* Ti3MoN2 in C2221: r²SCAN (remark: doubtful: it includes the strain energy of another functional's geometry) formation energy -1.19 eV per atom
* In2Ga2P3Sb in Amm2, +3% biaxial strain in the (010) plane: MACE-MPA-0 (machine-learned potential) energy relative to the unstrained cell 15.97 meV/atom, mean in-plane stress, positive in tension 3.248 GPa
* WMoSe2Te2 in P-6m2: LDA bulk modulus 57 GPa
* Sb2Cl3Br3 in Pm, on the lattice of Ru2Cl3Br3: HSE03 calculated smallest direct gap 1.111 eV
* Sr2TiSnO6 in P4/mmm, +2.25% shear strain between [001] and [100]: LDA (remark: doubtful) hole mass (harmonic mean over directions) 1.102 m_e
* Ba2TiSnO6 in P4/mmm, -3% biaxial strain in the (110) plane: GLLB-SC calculated smallest direct gap 3.972 eV
* Ga4Se3S in P3m1: HSE06@PBE calculated band gap 1.67 eV
* Zn2SSe in R3m, -0.8% uniaxial strain along [0001]: HSE06@PBE calculated smallest direct gap 2.621 eV
* Mg2PI in P3m1: PBE lowest optical phonon at the zone centre (negative if imaginary) 63.31 cm⁻¹, mean electronic relative permittivity 6.517, long-wavelength refractive index (mean over directions) 2.553, birefringence (extraordinary less ordinary index) -0.055
* BaSrZr2O6 in P4/mmm, at 4.5 GPa: LDA (VWN) calculated band gap 3.21 eV
* PtNiSi2 in Pmc21, at 10 GPa: PET-OMAD-S (machine-learned potential) lowest optical phonon at the zone centre (negative if imaginary) 86.61 cm⁻¹
* NaCuO in I4/mmm, +1% biaxial strain in the (001) plane: PBEsol volume 15.2 Å³ per atom [experiment: unstrained NaCuO (I4/mmm): volume = 15.27 Å³/atom (diffraction)]
* SnGe2SeTe2 in P3m1, -0.75% biaxial strain in the (0001) plane: PET-OMAD-S (machine-learned potential) energy relative to the unstrained cell 0.766 meV/atom, mean in-plane stress, positive in tension -0.534 GPa
* ScGaN2 in Pmmn: PBEsol mean electronic relative permittivity 9.329, long-wavelength refractive index (mean over directions) 3.054
* Pt2Co2SiGe3 in Pm: PBE (remark: doubtful) density of states within about 0.2 eV of the Fermi level 0.242 states/eV per atom
* GeSiO4 in Pmma: PBEsol calculated smallest direct gap 3.832 eV
* Ti2Nb3CrN6 in Cm: WC (remark: doubtful: it includes the strain energy of another functional's geometry) formation energy -1.53 eV per atom
* LaTeCl in P4/nmm, -3.6% uniaxial strain along [110]: PBEsol calculated smallest direct gap 0.313 eV
* MoSeTe in R3m: PBE+D3(BJ) static dielectric constant 17.9
* LuSi2TaO8 in I-4m2: MACE-MPA-0 (machine-learned potential) elastic constant C44 89.52 GPa, Poisson's ratio (Hill average) 0.295, longitudinal speed of sound in a polycrystal 7.090 km/s, transverse speed of sound in a polycrystal 3.822 km/s, elastic Debye temperature 569.9 K
* Ag2Cu3NiSn2 in Pm, +3% biaxial strain in the (100) plane: WC density of states within about 0.2 eV of the Fermi level 0.374 states/eV per atom
* TiGe2O6 in C2: PBE mean electron effective mass 1.51 electron masses
* SnHgZnTe3 in Cm: r2SCAN+rVV10 hole mass (harmonic mean over directions) 0.545 m_e
* PbSi4C5 in R3m, -2.4% biaxial strain in the (0001) plane: HSE06 calculated smallest direct gap 1.334 eV